1. cubic TiNb2Mo (space group Fm-3m), tungsten dopant on a niobium site (W_Nb), 1/32 substitution: rMS-RPBEl density of states N(E) averaged over approximately E_F ± 0.4 eV 1.360 states/eV per atom
2. orthorhombic RbLiBr2(100) slab (space group Immm), thickness t = 6.4 Å: DFT (r2SCAN) surface energy 0.3 J/m2
3. orthorhombic NiAu5Cu6 (space group Cmmm): optB88-vdW density of states N(E) averaged over approximately E_F ± 0.4 eV 0.331 states/eV per atom
4. triclinic Ta4Pt5Ge5 (space group P1), bismuth dopant on a germanium site (Bi_Ge) (9-fold site), 1/10 substitution: DFT (r2SCAN) substitutional energy 2.1 eV
5. PbSn2S3 (space group P-3m1), (11-20) surface, 8.2 Å film: sX-LDA calculated smallest valence-to-conduction band gap at the same k-point 1.247 eV
6. trigonal Cr3HfTi2N6 (space group P3m1), nickel dopant on a chromium site (Ni_Cr) (site 1 of 3), 1/12 substitution: DFT (r2SCAN) (remark: doubtful: two programs disagree under PBEsol) substitutional energy 1.8 eV
7. monoclinic NbMo4SSe9 (space group Cm), nanosheet, 1 ML: rVV10 heat of formation -0.6 eV per atom
8. orthorhombic Cu2SnS3 (space group Cmc21): AM05 (remark: doubtful: it includes the strain energy of another functional's geometry) heat of formation -0.2 eV per atom [lab value: Cu2SnS3 (Cc): formation enthalpy -263.8 kJ/mol, or -0.4557 eV/atom (powder, measured enthalpy of 2CuS + SnS reaction)]
9. YSeF (space group P63/mmc), (10-10) surface, 3.5 Å film: DFT (PBEsol) electron affinity 3.5 eV
10. trigonal Na3InCl6 (space group P-31c), (0001) surface, 12.4 Å film: HSE12s ionisation energy 9.5 eV
11. ZrTi3NbN5 (space group R3m), neutral N vacancy (site 2 of 5), 40-atom cell, from the pure elements: PET-OMAD-S (machine-learned potential) ΔE_f 2.9 eV
12. monoclinic Be8PO7 (space group Cc), dopant pair: middle: DFT (PBEsol) (remark: doubtful: the cell, or its vacuum, may be too small for this result) defect pairing energy (negative when pairing is favourable) -1.267 eV
13. Pd5InGe (space group P4/mmm), neutral Ge vacancy, 28-atom cell, from the pure elements: optB88-vdW (remark: doubtful: it includes the strain energy of another functional's geometry) ΔE_f 2.7 eV
14. trigonal BaPb2S3 (space group P-3m1): DFT (LDA) heat of formation -1.1 eV per atom
15. Zr6VGa2, (10-10) film, about 13 Å thick (on the ordered crystal's own axes): HISS calculated band-gap energy 0.0 eV
16. H6AlO4I (space group C2/c), Ge substituting for Al, 1 in 4: DFT (r2SCAN) substitutional energy 6.4 eV
17. orthorhombic IrRh(100) slab (space group Pmmn), thickness t = 12.1 Å: DFT (PBEsol) surface energy 3.2 J/m2
18. monoclinic GaAlO3 (space group Cm), mercury dopant on a gallium site (Hg_Ga) (site 2 of 3), 1/9 substitution: mTASK total spin magnetic moment of the cell 1 Bohr magnetons, max. atomic spin moment m_s 0.218 Bohr magnetons
19. HfNbZn2 (space group P4/mmm), neutral Zn vacancy, 32-atom cell: hybrid DFT (HSE06) density of states N(E) averaged over approximately E_F ± 0.4 eV 0.478 states/eV per atom
20. monoclinic Cd2Zn2S3Se (space group P2), neutral missing selenium atom (v_Se), calculated in a cell of 32 atoms: DFT (r2SCAN) calculated largest gap near E_F 1.974 eV, calculated gap between the highest occupied and lowest unoccupied levels 1.974 eV
21. tetragonal AgBO2(110) slab (space group I-42d), thickness t = 8.2 Å: revTPSS (remark: doubtful: it includes the strain energy of another functional's geometry) surface energy 0.4 J/m2
22. Pd2Au3In2, (100)-oriented film, slab thickness of about 9 Å, indexed in the ordered cell, Pd atoms nearest the surface replaced with Cu: DFT (PBEsol) ⟨d_NN⟩ 2.637 Å, height difference Δz between the highest and lowest atoms 6.527 Å, nearest-neighbor distance between a substituted site and the rest of the film 2.508 Å
23. monoclinic ZrTe2(010) slab (space group C2/m), thickness t = 11.6 Å: optB88-vdW density of states N(E) averaged over approximately E_F ± 0.2 eV 0.316 states/eV per atom
24. tetragonal CrPdAu2 (space group P4/mmm), neutral missing palladium atom (v_Pd), 32-atom simulation cell, with respect to the elemental phases: SevenNet-0 (machine-learned potential) ΔE_f 0.8 eV
25. MnFe2F8 (space group I-42m): DFT (r2SCAN) (remark: not the ground state) magnetization M 1.4 μ_B/atom
26. tetragonal Ti5RhPd4 (space group P4/mmm), hafnium dopant on a titanium site (Hf_Ti) (site 3 of 3), 1/20 substitution: r2SCAN-L density of states N(E) averaged over approximately E_F ± 0.4 eV 1.210 states/eV per atom
27. trigonal Pb2Sn4S3Se3 (space group P-3m1): MACE-MPA-0 (machine-learned potential) V/N 27 Å3/atom
28. A-type Y2O3, rhodium dopant on an yttrium site (Rh_Y), 1/12 substitution: DFT (r2SCAN) substitutional energy 8.6 eV
29. orthorhombic MgAg2GeS4 (space group Pmn21), neutral missing sulfur atom (v_S) (site 1 of 3), calculated in a cell of 32 atoms: PBEsol+D3 calculated largest gap near E_F 1.380 eV, calculated gap between the highest occupied and lowest unoccupied levels 1.380 eV
30. fergusonite YNbO4 (space group C2/c), C substituting for O (4-fold site), 1 in 16: DFT (r2SCAN) total spin magnetic moment of the cell 2 Bohr magnetons, max. atomic spin moment m_s 1.057 Bohr magnetons
31. IrCo14Pt (space group P4/mmm), neutral Co vacancy (site 1 of 5), 32-atom cell: DFT (r2SCAN) density of states N(E) averaged over approximately E_F ± 0.4 eV 0.832 states/eV per atom, degree of spin polarisation around E_F -65.75 %, total spin magnetic moment of the cell 52.86 Bohr magnetons, max. atomic spin moment m_s 1.989 Bohr magnetons
32. tetragonal Sn14SiC (space group I-42m): PET-OMat-S (machine-learned potential) G_VRH 22.24 GPa, E_VRH 56.32 GPa, highest Gamma-point phonon wavenumber of the calculated cell 410.1 cm-1, mixing energy relative to Sn7Si and Sn7C in the P-4m2 structure -15.77 meV/atom, ν_H 0.266, Vickers hardness H_V from an empirical formula 3.359 GPa